Computed values

STeW [F-43m], keeping the SnSTe lattice by PET-OMAD-S (machine-learned potential) (remark: without LO-TO splitting) => highest optical phonon frequency at Γ 400 cm-1
CLu4NO2 [I4/mmm] by DFT-PBEsol (remark: without LO-TO splitting) => highest optical phonon frequency at Γ 528 cm-1
SiGe3 [R3m], +3% biaxial strain in the (0001) plane, other dimensions held by Tersoff (force field) (remark: without LO-TO splitting) => highest optical phonon frequency at Γ 412 cm-1
magnesium zinc lead arsenide (MgZnPb2As4) [I-4], +2.4% axial strain along [100] at fixed cross-section by DFT (r2SCAN) (remark: without LO-TO splitting) => highest optical phonon frequency at Γ 288 cm-1
Ba4FIN2 [R-3m] by DFT-PBEsol (remark: without LO-TO splitting) => highest optical phonon frequency at Γ 406 cm-1
Ge3SeSn2Te4 [R3m], under biaxial strain of -0.8% in the (11-20) plane by rVV10 (remark: without LO-TO splitting) => highest optical phonon frequency at Γ 163 cm-1
magnesium lanthanum palladium silicide (MgLaPd2Si) [I-4m2] by DFT-PBEsol (remark: without LO-TO splitting) => highest optical phonon frequency at Γ 307 cm-1
As2BaO8Zr [P-3m1] by SevenNet-l3i5 (machine-learned potential) (remark: without LO-TO splitting) => highest optical phonon frequency at Γ 940 cm-1
YCu4Zn2 [I4/mmm], +1.5% biaxial strain in the (001) plane by hybrid DFT (HSE06) (remark: without LO-TO splitting) => highest optical phonon frequency at Γ 258 cm-1
Co2CuAl [Fm-3m], on the lattice of Rh2CuAl by MACE-MPA-0 (machine-learned potential) (remark: without LO-TO splitting) => highest optical phonon frequency at Γ 219 cm-1
GeS [P3m1] by DFT (LDA) (remark: without LO-TO splitting) => highest optical phonon frequency at Γ 348 cm-1
Nb-Co-Zn compound Nb3Co4Zn [R-3m], keeping the Cr3Co4Zn lattice by MACE-MPA-0 (machine-learned potential) (remark: without LO-TO splitting) => highest optical phonon frequency at Γ 291 cm-1
ScAgS2 [P-421m] by DFT (LDA) (remark: without LO-TO splitting) => highest optical phonon frequency at Γ 320 cm-1
barium osmium ruthenium oxide (BaOsRuO6) [P312] by DFT (r2SCAN) (remark: doubtful: the cells may be in different spin or electronic states, so their differences needn't come from the stated change; without LO-TO splitting) => highest optical phonon frequency at Γ 658 cm-1
calcium indium tin hydride (CaInSnH) [P3m1] by optB88-vdW (remark: without LO-TO splitting) => highest optical phonon frequency at Γ 1141 cm-1
Zr-Pt-Cu compound ZrPt2Cu [I4/mmm], keeping the TiPt2Cu lattice by hybrid DFT (HSE06) (remark: without LO-TO splitting) => highest optical phonon frequency at Γ 248 cm-1
cubic BAs [F-43m], +2% biaxial strain in the (110) plane by GFN1-xTB (tight binding) (remark: without LO-TO splitting) => highest optical phonon frequency at Γ 686 cm-1; vs expt.: unstrained BAs (zinc blende, F-43m): highest zone-centre phonon 698 cm⁻¹ (single crystal, 294 K, Raman spectroscopy)
Zr-Ga compound ZrGa2 [Cmcm] by DFT-PBEsol (remark: without LO-TO splitting) => highest optical phonon frequency at Γ 252 cm-1
NbIr3 [Pm-3m], at 2 GPa by DFT-PBEsol (remark: without LO-TO splitting) => highest optical phonon frequency at Γ 177 cm-1
F2NbO8TaZr2 [P2], under biaxial strain of +2.25% in the (001) plane by PET-OMAD-S (machine-learned potential) (remark: without LO-TO splitting) => highest optical phonon frequency at Γ 884 cm-1
SnSi3 [R3m], on the lattice of GeSi3 by PET-OMAD-S (machine-learned potential) (remark: without LO-TO splitting) => highest optical phonon frequency at Γ 528 cm-1
cesium indium tungsten oxide (CsInW2O8) [P-3m1] by DFT-PBEsol (remark: without LO-TO splitting) => highest optical phonon frequency at Γ 999 cm-1
RaAuSeF [P4/nmm], -0.5% biaxial strain in the (110) plane by PET-MAD-S 1.6 (machine-learned potential) (remark: without LO-TO splitting) => highest optical phonon frequency at Γ 237 cm-1
BIn3P3Sb [P3m1], keeping the Ga3BP3Sb lattice by DFT-PBEsol (remark: without LO-TO splitting) => highest optical phonon frequency at Γ 590 cm-1